crystal; symmetry; system; method; remark; result; lab value
Na2Sb4O7; C2/c; -; r2SCAN; -; theoretical band gap E_g 3.35 eV; -
In2TiF6; P63mc; -; r2SCAN; -; magnetic moment per atom 0.00 Bohr magnetons per atom; -
Ag44O15; P-42m; -; r2SCAN; -; theoretical band gap E_g 0.36 eV; -
NaLaTiO4; P4/nmm; -; HSE06; -; mean atomic volume 13.2 Å³/atom; -
tetragonal intermetallic YCdPb; No. 139; -; r2SCAN; -; "volumetric mass density 8.58 g/cm³; cohesive energy per atom 3.17 eV per atom; DOS at E_F 0.292 per eV per atom"; -
trigonal HfTeSe; No. 156; -; r²SCAN+D4; -; enthalpy of formation -1.26 eV per atom; -
tetragonal LaAuOTe; No. 129; -; r2SCAN; -; enthalpy of formation -1.99 eV per atom; -
orthorhombic Cs2BeGeSe4; No. 70; -; r²SCAN+rVV10; -; magnetic moment per atom 0.00 Bohr magnetons per atom; -
cubic RbSbB6O12; No. 198; -; r²SCAN+rVV10; -; magnetic moment per atom 0.00 Bohr magnetons per atom; -
orthorhombic intermetallic Ba2TlBi; No. 63; spin-unpolarized; r2SCAN; -; enthalpy of formation -0.74 eV per atom; -
tetragonal potassium thallium chloride (K2TlCl3); No. 123; gap: HSE06; the Bethe-Salpeter equation (on r²SCAN's bands, from HSE06's gap); -; E_opt (lowest bright exciton, band gap from HSE06) 4.12 eV; -
triclinic YP8I3; No. 2; -; r²SCAN+rVV10; or more; m_h* along the heaviest direction 50 m_e; -
trigonal strontium lanthanum titanium oxide (SrLa4Ti4O15); No. 158; -; DD-RSH-CAM with spin-orbit coupling; -; theoretical band gap E_g 5.45 eV; SrLa4Ti4O15 (P-3c1): band gap = 3.82 eV (powder, diffuse reflectance onset)
monoclinic niobium oxide (NbO2); No. 14; -; r²SCAN+rVV10; -; magnetic moment per atom 0.00 Bohr magnetons per atom; -
monoclinic KCO3; No. 15; window: 700 1400; PBEsol; -; "position of the strongest Raman peak between 700 and 1400 cm⁻¹ 776 1/cm; Raman efficiency of the most intense line between 700 and 1400 cm⁻¹ 105.0 10⁻⁹ per cm and steradian; combined scattering efficiency of all Raman peaks from 700 to 1400 cm⁻¹ (longitudinal optical phonons omitted) 241.5 10⁻⁹ per cm and steradian; peak area of the strongest Raman mode in the 700–1400 cm⁻¹ region normalized to the area of the entire spectrum 19 %; maximum zone-center phonon frequency without the nonanalytic correction 1751 1/cm"; -
LuCu4Se2I3; P3m1; -; HSE06; -; "theoretical E_g (direct) 1.74 eV; volumetric mass density 6.20 g/cm³; decomposition energy (negative if stable) 18 meV/atom"; -
Na5PdSb2; R-3m; -; r2SCAN; -; enthalpy of formation -0.48 eV per atom; -
TiNbSbO6; P-1; -; r2SCAN; -; "volumetric mass density 5.37 g/cm³; decomposition energy (negative if stable) 7 meV/atom; cohesive energy per atom 6.05 eV per atom"; -
hexagonal strontium gold antimonide (SrAuSb); No. 187; -; PBEsol; -; enthalpy of formation -0.86 eV per atom; -
orthorhombic Ca2InSbTe4; No. 65; -; HSE06; -; theoretical band gap E_g 0.00 eV; -
orthorhombic rubidium sulfide (Rb2S3); No. 36; temperature: 300; Boltzmann equation in PET-MAD, on a structure that the potential relaxed and DFT didn't; -; "average κ_L at 300 K (MLIP, BTE) 0.73 W/(m K); lattice thermal conductivity (LTC) along the highest-LTC direction, MLFF-based BTE, 300 K 0.82 W/(m K); smallest principal value of the MLIP-based BTE lattice thermal conductivity tensor at 300 K 0.66 W/(m K); lattice thermal conductivity anisotropy ratio κ_max/κ_min at 300 K (BTE, machine-learned potential) 1.24; MLIP-BTE average κ_lat at 300 K with no isotope scattering 0.73 W/(m K); average phonon broadening relative to mode frequency at 300 K from the BTE with a machine-learning force field 6.3 %"; -
monoclinic Ag4P2S7; No. 15; -; HSE06; -; mean atomic volume 22.1 Å³/atom; volume = 21.02 Å³/atom (diffraction)
cubic barium thallium hydride (Ba3TlH); No. 221; -; r2SCAN; -; magnetic moment per atom 0.00 Bohr magnetons per atom; -
2H-LiNbS2; P63/mmc; -; r²SCAN+D4; -; mean atomic volume 15.7 Å³/atom; volume = 15.49 Å³/atom (diffraction)